Simulation summary

- Ca₂HfNb₃Ir₄ (No. 21): LAK D(E) averaged from about 0.2 eV below to about 0.2 eV above E_F 0.350 states/eV per atom
- δ-Al₃Ni₂, applied [11̄00]–[0001] shear of +1.5%: HSE D(E) averaged from about 0.2 eV below to about 0.2 eV above E_F 0.203 states/eV per atom
- MnCoNi₂Al₄ (No. 123): r2SCAN-L D(E) averaged from about 0.2 eV below to about 0.2 eV above E_F 0.598 states/eV per atom
- Sc2Pt6B (Fm-3m): DFT-LDA D(E) averaged from about 0.2 eV below to about 0.2 eV above E_F 0.703 states/eV per atom
- MoRh2Ga (I4/mmm): r²SCAN D(E) averaged from about 0.2 eV below to about 0.2 eV above E_F 0.737 states/eV per atom, average band velocity magnitude at E_F 3.333 10⁵ m/s
- Nb₃Zr₂W₃ (No. 71), applied [100]–[001] shear of +3.6%: r²SCAN D(E) averaged from about 0.2 eV below to about 0.2 eV above E_F 0.993 states/eV per atom, strain energy per atom 3.789 meV/atom, stress in shear 1.933 GPa
- RbMnAs (No. 129): DFT-LDA (remark: doubtful: this method may have relaxed the cell to another structure than the given one) D(E) averaged from about 0.2 eV below to about 0.2 eV above E_F 0.539 states/eV per atom, largest local magnetic moment (spin contribution) 2.528 μB, magnetocrystalline anisotropy per atom (positive favours an easy axis over an easy plane) 0.126 meV/atom, MAE per unit volume (positive for easy-axis anisotropy) 0.723 MJ/m³, m_L (most magnetic element) 0.022 μB [measured: ordered moment 4.05 μB (for Mn, at 10.6 K, by neutron diffraction)]
- NbCr₃Al₂C₂ (No. 156), (0001)-plane biaxial strain: -3%, cell clamped out of plane: HSE (remark: doubtful: the average over energy may be far from the value at the Fermi level itself, and can even change the other way) D(E) averaged from about 0.2 eV below to about 0.2 eV above E_F 0.310 states/eV per atom
- Zr3Ir2Cu (P4/mmm), on the lattice of Zr3Co2Cu: GGA-PBEsol D(E) averaged from about 0.2 eV below to about 0.2 eV above E_F 0.717 states/eV per atom
- CrCo4Ga3 (P4/mmm), at 8 GPa: HSE D(E) averaged from about 0.2 eV below to about 0.2 eV above E_F 0.323 states/eV per atom, spin polarization near the Fermi level 3.89 %, largest local magnetic moment (spin contribution) 1.861 μB
- HgSnBi (No. 107), in the unit cell of InSnBi: GGA-PBEsol D(E) averaged from about 0.2 eV below to about 0.2 eV above E_F 0.523 states/eV per atom, average band velocity magnitude at E_F 10.00 10⁵ m/s
- Au₂Ni₂In₂BiSb (No. 6), in the unit cell of Co₂Ni₂In₂BiSb: r²SCAN D(E) averaged from about 0.2 eV below to about 0.2 eV above E_F 0.401 states/eV per atom
- Sc₃PdNi₂ (No. 123): r²SCAN D(E) averaged from about 0.2 eV below to about 0.2 eV above E_F 0.582 states/eV per atom, Voigt–Reuss–Hill shear modulus 43.60 GPa, Hill-averaged Young's modulus 116.5 GPa, c11 168.8 GPa, c12 86.03 GPa, c13 96.64 GPa
- SnSb3 (R-3m): MS2 D(E) averaged from about 0.2 eV below to about 0.2 eV above E_F 0.373 states/eV per atom
- Sc₃Pt₂In (No. 123): LDA+SOC D(E) averaged from about 0.2 eV below to about 0.2 eV above E_F 0.726 states/eV per atom
- Ti₄VIn₃ (No. 139): GGA-PBEsol D(E) averaged from about 0.2 eV below to about 0.2 eV above E_F 0.624 states/eV per atom
- MgTaRh2 (Fm-3m): HSE12 D(E) averaged from about 0.2 eV below to about 0.2 eV above E_F 0.453 states/eV per atom, average band velocity magnitude at E_F 5.433 10⁵ m/s
- Sc₂TiAs₃ (No. 139): LAK D(E) averaged from about 0.2 eV below to about 0.2 eV above E_F 0.402 states/eV per atom
- Sc₂InO (No. 166): GAM D(E) averaged from about 0.2 eV below to about 0.2 eV above E_F 0.366 states/eV per atom, average band velocity magnitude at E_F 4.236 10⁵ m/s
- L10 titanium monoaluminide, under uniaxial strain of +0.5% in the [001] direction: GGA-PBEsol D(E) averaged from about 0.2 eV below to about 0.2 eV above E_F 0.916 states/eV per atom, average band velocity magnitude at E_F 3.669 10⁵ m/s, strain energy per atom 0.185 meV/atom, uniaxial stress σ (positive in tension) 0.608 GPa
- PdO2F5 (P1), -1.2% uniaxial strain along [001]: rev-vdW-DF2 D(E) averaged from about 0.2 eV below to about 0.2 eV above E_F 0.691 states/eV per atom, strain energy per atom 0.095 meV/atom, uniaxial stress σ (positive in tension) -0.303 GPa
- ScHfGa₄ (No. 216): r²SCAN D(E) averaged from about 0.2 eV below to about 0.2 eV above E_F 0.337 states/eV per atom
- HfCo₃Si₄ (No. 6): SOGGA D(E) averaged from about 0.2 eV below to about 0.2 eV above E_F 0.572 states/eV per atom
- Co₃Sb (No. 221): WC D(E) averaged from about 0.2 eV below to about 0.2 eV above E_F 1.226 states/eV per atom, average band velocity magnitude at E_F 1.444 10⁵ m/s, Voigt–Reuss–Hill shear modulus 120.9 GPa, Hill-averaged Young's modulus 307.3 GPa, c11 352.0 GPa, c12 159.2 GPa
- BaBi₂ (No. 63): r2SCAN+SOC D(E) averaged from about 0.2 eV below to about 0.2 eV above E_F 0.436 states/eV per atom, relative energy vs. the P21/m polymorph 20.20 meV/atom
- germanium(II) selenide (No. 194): vdW-DF-cx D(E) averaged from about 0.2 eV below to about 0.2 eV above E_F 0.122 states/eV per atom
- Pb2Cd3SeTe4 (I4mm): HSE D(E) averaged from about 0.2 eV below to about 0.2 eV above E_F 0.136 states/eV per atom
- CoAl₃ (No. 194), under uniaxial strain of +1.5% in the [0001] direction: DFT-LDA D(E) averaged from about 0.2 eV below to about 0.2 eV above E_F 0.208 states/eV per atom, strain energy per atom 2.759 meV/atom, uniaxial stress σ (positive in tension) 4.282 GPa
- IrPtNi₃Al₅ (No. 99), (001)-plane biaxial strain: +2.4%: r²SCAN D(E) averaged from about 0.2 eV below to about 0.2 eV above E_F 0.346 states/eV per atom, strain energy per atom 8.513 meV/atom, mean in-plane stress σ_∥ (positive = tensile) 4.133 GPa
- In₃Te₂S₂ (No. 12): r²SCAN D(E) averaged from about 0.2 eV below to about 0.2 eV above E_F 0.168 states/eV per atom
- CaInSn (No. 194), 1 GPa: HSE D(E) averaged from about 0.2 eV below to about 0.2 eV above E_F 0.260 states/eV per atom
- TaCoCu₄ (No. 216): PBEsol+SOC D(E) averaged from about 0.2 eV below to about 0.2 eV above E_F 0.391 states/eV per atom